DFT results

At the PET-OMat-S+D3(BJ) (machine-learned potential) level, NaAgC2 (P-6m2) shows a volume per atom of 21.5 Å3/atom.
At the DFT-r2SCAN level, beta-beryllium oxide (+2% isotropic strain within the (110) plane) shows a calculated bandgap of 7.68 eV. As measured, unstrained BeO (wurtzite, P63mc) has a band gap of 10.6 eV.
According to DFT-PBEsol, nickel disilicide (Pnnm) has a volume per atom of 13.3 Å3/atom. As measured, NiSi2 (Fm-3m) has a volume of 13.17 Å³/atom (diffraction).
According to MACE-MPA-0 (machine-learned potential), BeZn2SeTe2 (P63mc) has an E_f of -0.52 eV per atom.